- Sr2BrI3 (space group P3m1): HSE06@PBE calculated band gap 4.8 eV
- TaCuS3 (space group Amm2): r2SCAN meta-GGA calculated band gap 0.0 eV; vs measured: TaCuS3 (Pnma): band gap = 1.24 eV (photoluminescence)
- Hf2Ta3C5 (space group R-3m): RPBE calculated band gap 0.0 eV
- AlN (space group Fm-3m): HSE03 calculated band gap 5.7 eV; vs measured: AlN (phase not stated): band gap = 6.2 eV (298 K, second group's measurement, ±0.1 eV, optical absorption)
- ordered Ga0.5Al0.5N (space group P4/mmm), -1% uniaxial strain parallel to [001]: HSE06@PBE calculated band gap 2.2 eV
- rutile GeO2 (space group P42/mnm): PBE0@PBE calculated band gap 4.2 eV; vs measured: band gap = 4.68 eV (rutile, 10 K, optical absorption)
- ZnO (space group P6422): HSE06@PBE calculated band gap 1.9 eV; vs measured: ZnO (P63mc): band gap = 3.2 eV (300 K)
- 3C-GaP: PBE+D3(BJ) calculated band gap 1.7 eV; vs measured: band gap = 2.26 eV (300 K)
- MgNaKF4 (space group I4mm), ε_biax = -3.6% in the (001) plane, all other strains zero: HSE06@PBE calculated band gap 8.8 eV
- NbTaMgO6 (space group P-421m), (001)-plane biaxial strain: -1.2%: PBE0@PBE calculated band gap 5.1 eV
- HfGeSi4N8 (space group I-4), (001)-plane biaxial strain: -1.5%: GFN1-xTB (tight binding) calculated band gap 2.2 eV
- VSi5C5Sn (space group Cm): DFT (PBEsol) calculated band gap 0.0 eV